[AM05] GaAuHf [P-6m2, no. 187] (remark: doubtful: it includes the strain energy of another functional's geometry): E_f = -0.56 eV atom⁻¹
[DFT (r2SCAN)] CdAg2Mg [Fm-3m, no. 225]: elastic tensor component C44 = 55.29 GPa, Poisson's ratio (Hill) = 0.361
[DFT (r2SCAN)] NiPtCoFe [P4mm, no. 99]: total magnetic moment per atom = 1.49 μB/atom; vs measured: Fe0.25Co0.25Ni0.25Pt0.25 (alloy, Fm-3m): saturation moment per atom 1.456 μB (50 K, isothermal magnetization curve)
[Tersoff (force field)] SiGe [R-3m, no. 166], -1% (0001) biaxial strain (remark: without LO-TO splitting): top zone-centre optical mode = 506 cm^-1; vs measured: Si0.5Ge0.5 (diamond-type random alloy, Fd-3m): highest zone-centre phonon 490 cm⁻¹ (film, 300 K, Raman scattering)
[DFT (PBE)] Co6MoTa [P4/mmm, no. 123]: density of states N(E) averaged over approximately EF ± 0.2 eV = 0.944 states/eV per atom
[DFT (PBE)] PdPtGe [Pm], +1.6% biaxial strain in the (010) plane, other dimensions held: density of states N(E) averaged over approximately EF ± 0.2 eV = 0.250 states/eV per atom, strain energy = 8.414 meV per atom, mean in-plane stress (negative in compression) = 5.395 GPa
[PET-OMat-S (machine-learned potential)] Pt4B3 [C2/c, no. 15]: arithmetic mean of the Voigt and Reuss shear moduli = 59.96 GPa, Young's modulus (Voigt–Reuss–Hill average) = 163.8 GPa, Poisson's ratio (Hill) = 0.366, longitudinal wave speed cL in a polycrystal = 4.248 km/s, S-wave velocity of the polycrystalline material = 1.954 km/s, Debye temperature from elastic constants = 284.1 K
[PBE+D3] hcp Mg: density of states N(E) averaged over approximately EF ± 0.2 eV = 0.369 states/eV per atom
[MACE-MPA-0 (machine-learned potential)] BaSr2Sn3O9 [P4/mmm], -1.5% biaxial strain in the (001) plane: average volume per atom = 13.8 Å³ per atom
[DFT (PBEsol)] Pb2SnSi3Ge6 [P31m, no. 157], -2.4% (0001) biaxial strain: mean in-plane stress (negative in compression) = -3.489 GPa
[DFT (LDA)] SnGeS2 [Pmn21, no. 31], under 8 GPa (remark: without LO-TO splitting): top zone-centre optical mode = 304 cm^-1
[PBE+D3] ZnMgO2 [Cmmm, no. 65], under biaxial strain of +1.6% in the (001) plane, other dimensions fixed: strain energy = 4.100 meV per atom, mean in-plane stress (negative in compression) = 3.178 GPa